| crystal | symmetry | system | measured | functional | remark | result |
|---|---|---|---|---|---|---|
| rhombohedral magnesium yttrium rhodium antimonide MgYRh<sub>4</sub>Sb<sub>2</sub> | R-3m | - | - | MACE-MPA-0 (machine-learned potential) | - | elastic constant C<sub>44</sub> 25.67 GPa; isotropic Poisson ratio (VRH) 0.364; longitudinal sound speed in the polycrystalline material 4.353 km/s; v<sub>t</sub> (polycrystal) 2.013 km/s; Debye temperature from elastic constants 259.3 K |
| FeB4 | Pnnm | (001) surface, 9.0 Å film | - | r²SCAN | doubtful: it includes the strain energy of another functional's geometry | γ<sub>surf</sub> 2.57 J/m^2 |
| lithium azide (LiN3) | C2/m | (010) surface, 9.9 Å film | - | HISS | doubtful: it includes the strain energy of another functional's geometry | γ<sub>surf</sub> 0.16 J/m^2 |
| ZrW2Cr2MoN6 | P312 | - | - | MACE-MPA-0 (machine-learned potential) | - | compression modulus 303 GPa |
| monoclinic In<sub>5</sub>AlAsSb<sub>5</sub> | Cm | neutral point defect In<sub>Sb</sub> (site 4 of 5), 36-atom cell, μ<sub>i</sub> = μ<sub>i</sub>(pure element) | - | SG4 | doubtful: it includes the strain energy of another functional's geometry | E<sub>f</sub> 1.53 eV |
| monoclinic Na<sub>2</sub>Sb<sub>2</sub>SeS<sub>3</sub> | Pm | - | - | HSE | - | median photon energy of the optical transitions 4.570 eV; mixing enthalpy with respect to R-3m NaSbSe<sub>2</sub> and R-3m NaSbS<sub>2</sub> -2.089 meV per atom |
| monoclinic scandium tantalum niobium carbide Sc<sub>3</sub>Ta<sub>2</sub>NbC<sub>6</sub> | C2/m | - | - | SevenNet-l3i5 (machine-learned potential) | - | lowest Γ-point phonon frequency excluding acoustic modes (imaginary reported as negative) 103.6 cm^-1 |
| triclinic lithium molybdenum oxide Li<sub>4</sub>MoO<sub>5</sub> | P-1 | point defect Br<sub>O</sub> (site 2 of 5), 1 of 20 replaced | - | BEEF-vdW | - | M<sub>tot</sub> per cell 0.999 μ_B |
| ordered K0.25Rb0.75Cl2F | I4/mmm, #139 | - | - | HSE | - | crystal density 2.499 g/cm^3; average distance from each atom to its closest neighbor 2.328 Å; lattice constant a 7.875 Å; c 14.04 Å; avg. distance from Rb to its 4 NNs 2.810 Å; avg. distance from K to its 4 NNs 2.709 Å |
| Zn2TiO4 | Fd-3m | neutral Ti vacancy, 28-atom cell, from the pure elements | - | HSE | doubtful: it includes the strain energy of another functional's geometry | E<sub>f</sub> 15.74 eV |
| Na2HOBr | P21/m | - | - | r²SCAN | - | atomic volume 16.6 A^3/atom |
| A15 Mo<sub>3</sub>Al | - | point defect Mg<sub>Al</sub>, 1 of 8 replaced | - | r²SCAN+SOC | - | substitution energy 1.96 eV |
| orthorhombic gold copper indium antimonide Au<sub>7</sub>CuIn<sub>2</sub>Sb<sub>2</sub> | Fmmm | point defect Zn<sub>Au</sub> (6-fold site), 1 of 14 replaced | - | r²SCAN | doubtful | density of states within about 0.4 eV of the Fermi energy 0.390 states/eV per atom |
| tetragonal Pt-Ni-Cu compound Pt<sub>12</sub>Ni<sub>3</sub>Cu | P4/mmm | - | - | GGA-PBEsol | - | compression modulus 269 GPa |
| tolbachite (CuCl<sub>2</sub>) | C2/m | - | volume = 21.92 Å³/atom (diffraction) | r²SCAN+D3(BJ) | - | atomic volume 21.1 A^3/atom |
| cubic BaMoO<sub>3</sub> | - | point defect Sc<sub>Ba</sub>, Sc doping level: 25% | - | r²SCAN | doubtful: the cell's symmetry or starting geometry may have kept it from a lower structure | lattice constant a 4.002 Å; average bond length at the dopant site (12 nearest neighbors) 2.761 Å; ΔV<sub>atom</sub>/V<sub>atom</sub> -2.705 % |
| Mg3BeGe4P8 | C2 | - | - | HSE | - | computed band-gap energy 1.84 eV |
| hexagonal scandium selenide ScSe | P6<sub>3</sub>/mmc | - | - | r²SCAN | - | density of states within about 0.4 eV of the Fermi energy 0.495 states/eV per atom |
| trigonal Cd<sub>2</sub>SnS<sub>2</sub>Se(11-20) surface | P3m1 | 9.9 Å thick film | - | r²SCAN | - | γ<sub>surf</sub> 0.46 J/m^2 |
| triclinic CuFeCl<sub>3</sub>Br | P1 | - | - | r²SCAN | - | lattice constant a 5.497 Å; lattice constant b 5.548 Å; c 6.437 Å |
| Ti5Nb2Au | I4/mmm | neutral Ti vacancy (next to 2 Au, 4 Nb and 2 Ti), 32-atom cell | - | HSE | - | density of states within about 0.4 eV of the Fermi energy 0.913 states/eV per atom |
| tetragonal zirconium selenide Zr<sub>3</sub>Se<sub>2</sub>(100) surface | I4/mmm | 5.5 Å thick film | - | HSE | doubtful: it includes the strain energy of another functional's geometry | γ<sub>surf</sub> 1.59 J/m^2 |
| tetragonal La-Y-Ga compound LaYGa<sub>2</sub>(110) surface | P4/mmm | 15.3 Å thick film | - | HSE | - | computed band-gap energy 0.00 eV |
| orthorhombic Sc<sub>4</sub>CSe<sub>3</sub> | Cmmm | - | - | SOGGA | - | density of states within about 0.4 eV of the Fermi energy 0.366 states/eV per atom |